Simulation summary

PBEsol run on Mg3Zn2O5 [I4/mmm], In substituting for Mg (site 1 of 2), 1 in 15 finished: substitution energy E_sub = 4.5 eV
PBE run on LiPt [Pm-3m] finished: lattice constant a = 2.950 angstrom
PBE run on ordered Mg0.5Zn0.5S0.5Se0.5 (11-20) [P3m1], slab thickness = 4.0 Å finished: ionisation energy = 6.4 eV
SevenNet-l3i5 (machine-learned potential) run on lutetium niobate [P2/c] finished: V/N = 12 Å^3/atom
r2SCAN+rVV10 run on KSbS2 (001) [C2/c], slab thickness = 8.9 Å (remark: doubtful: it includes the strain energy of another functional's geometry) finished: surface formation energy = 0.2 J/m²
PBE run on ordered Zr0.5Ti0.5N [Pmmn] finished: electronic density of states near the Fermi level (within about 0.2 eV) = 0.389 states/eV per atom
WC run on iridium, Cu_{Ir} defect, substituted fraction x = 1/27 finished: electronic density of states near the Fermi level (within about 0.4 eV) = 1.011 states/eV per atom
PBEsol run on VPtNi [Imm2] finished: calculated Eg = 0.0 eV
revPBE+D3(BJ) run on AuCuSn2 [P-3m1] finished: electronic density of states near the Fermi level (within about 0.4 eV) = 0.342 states/eV per atom
SevenNet-0 (machine-learned potential) run on InCu3O2 [R-3m] (remark: doubtful: it relaxed to a cell whose proportions differ from the given one's by over 8%) finished: c44 = 7.55 GPa
PBEsol run on ZrTaNb2N4 [P3m1] finished: V/N = 11 Å^3/atom
MACE-MPA-0 (machine-learned potential) run on LiAgTa2O6 [R32] finished: heat of formation = -2.5 eV per atom
PBEsol run on ordered In0.5Al0.5B2N3 [Cm] finished: V/N = 8 Å^3/atom
PBEsol run on cadmium pyroarsenate, (110)-oriented slab, t ≈ 11 Å, outermost O atoms replaced with Se finished: mean nearest-neighbour (NN) spacing = 1.847 angstrom, geometric thickness (center to center of the outermost atoms) = 11.58 angstrom, nearest-neighbor distance between a substituted site and the rest of the film = 2.300 angstrom
PBE run on Au6Cu [R-3m], neutral Au_{i} defect, supercell of 28 atoms finished: electronic density of states near the Fermi level (within about 0.4 eV) = 0.289 states/eV per atom
PBEsol run on L11 CoPt (11-20), slab thickness = 8.0 Å finished: magnetic moment per atom = 1.1 Bohr magnetons per atom
PBEsol run on LaY3Al4O12 [Im-3m] (remark: doubtful: the cell and its end members may not have kept one structure) finished: energy relative to the composition-weighted average of LaAlO3 and YAlO3 in their Pm-3m forms = 2.873 meV per atom
PBE+D3(BJ) run on ordered WS0.75Se1.25 [Pm], neutral V_{W} defect (site 2 of 4), supercell of 24 atoms finished: average outward displacement of the defect's nearest neighbors = -0.015 angstrom, maximum displacement of a host atom from its unrelaxed position = 0.452 angstrom
r2SCAN run on AgAl [Pm], Zn_{Al} defect (site 2 of 4), substituted fraction x = 1/16 finished: lattice constant a = 5.568 angstrom, b-axis length = 2.922 angstrom, lattice constant c = 8.050 angstrom, average distance from the dopant site to its 12 nearest neighbors = 2.831 angstrom, volume change per atom = -0.319 %
PET-OMat-S (machine-learned potential) run on ordered W0.5Mo0.5C [Pmm2], neutral V_{Mo} defect, 32-atom supercell, elemental reference states finished: E_form = 5.5 eV
rev-vdW-DF2 run on WSeTe [P-3m1], isolated sheet, 2-layer (remark: doubtful) finished: electron affinity χ = 4.6 eV
PBEsol run on TaPO5 [C2/c], Sn substituting for P, 1 in 4 finished: substitution energy E_sub = 6.0 eV
PBE0@PBE run on orthorhombic tridymite (silica) [C2221], (110) facet, slab thickness = 13.1 Å finished: ionisation energy = 8.6 eV [experimental value: SiO2 (amorphous): ionisation energy = 9.4 eV]
RPBE run on rocksalt zirconium carbide (001) [Fm-3m], slab thickness = 11.8 Å finished: electronic density of states near the Fermi level (within about 0.2 eV) = 0.164 states/eV per atom
r2SCAN+SOC run on HfNbW4Zr2Si8 [Pm] finished: electronic density of states near the Fermi level (within about 0.4 eV) = 0.461 states/eV per atom
PBE+D3(BJ) run on PbCdI4 [R-3m], neutral I vacancy (next to 3 Cd), 24-atom cell finished: calculated widest gap in the density of states around EF = 1.689 eV, calculated energy gap between occupied and unoccupied states = 0.000 eV
optB86b-vdW run on InGa2Al3Te6, sheet (remark: doubtful) finished: ionisation energy = 5.3 eV
MACE-MPA-0 (machine-learned potential) run on nickel monophosphide (010) [Pbca], slab thickness = 10.3 Å finished: surface formation energy = 0.9 J/m²
r2SCAN run on ordered Mg0.25Zn0.75O [Pm-3m] finished: ρ = 6.135 g/cm^3, mean nearest-neighbour (NN) spacing = 2.127 angstrom, lattice constant a = 4.254 angstrom, average distance between Zn and its 6 nearest neighbours = 2.127 angstrom, average distance between Mg and its 6 nearest neighbours = 2.127 angstrom
PBE run on β-mercury sulfide (110), slab thickness = 10.4 Å finished: calculated Eg (direct) = 0.537 eV [experimental value: HgS (F-43m): optical gap = 0.54 eV (film, absorption edge from transmission and reflection)]
PBE run on MoFeAl [I4mm], (100) surface, 4.2 Å film (remark: doubtful: it includes the strain energy of another functional's geometry) finished: surface formation energy = 2.9 J/m²
PBEsol run on BaPtP [P213], neutral O_{i} defect, supercell of 24 atoms finished: electronic density of states near the Fermi level (within about 0.4 eV) = 0.374 states/eV per atom